Computed values

We ran LDA on AlIn₃PAs₃ (space group R3m, rhombohedral) and found that its lowest optical phonon frequency at Γ (imaginary shown as negative) is 37.03 1/cm. We ran HISS on Rb3AgMg4Sb4 (space group I4mm) and found that its calculated energy gap is 0.6 eV. When Ge₂PtS₂Te (space group P3m1, trigonal) is calculated with HSE06, the formation enthalpy is 0.0 eV atom⁻¹. We ran rVV10 on Ge3S5Te (space group P31m) and found that its volume per atom is 22 Å3/atom. We ran PBEsol on Cd₃LiRbO₄ (space group Cm, monoclinic) (remark: doubtful) and found that its ε_s is 13. We ran PBEsol+SOC on Sc3CoIn2 (space group P4/mmm) and found that its calculated energy gap is 0.0 eV. We ran SevenNet-l3i5 (machine-learned potential) on InGaSb₂Te₆ (space group Imm2, orthorhombic) and found that its formation enthalpy is -0.1 eV atom⁻¹. When PbCdO2 (space group Pnma) (at 8 GPa) is calculated with DD-r2SCANH, the calculated minimum direct band gap is 2.571 eV. We ran PBEsol on tetragonal PdBi₂ and found that its elastic-constant Debye temperature T_D is 147.3 K. Experiment gives it a Debye temperature of 138 K (tetragonal beta phase, single crystal, calorimetric, relaxation calorimetry). When BiLaRb₂TeS₃ (space group Pm, monoclinic) is calculated with HSE06, the calculated energy gap is 2.7 eV. When Na₂TeO₄ (space group I4̄2m, tetragonal) is calculated with r²SCAN, the a is 5.734 Å, the cell parameter along the c axis is 8.064 Å, the ρ is 2.975 g/cc and the average nearest-neighbor distance ⟨d_NN⟩ is 1.963 Å. When Na2TeO4 (orthorhombic, Pbcn) is measured, the density is 4.28 g/cm³ (measured density). We ran PBEsol on CsSbTe₂ (space group R3m, rhombohedral) and found that its calculated minimum direct band gap is 1.119 eV.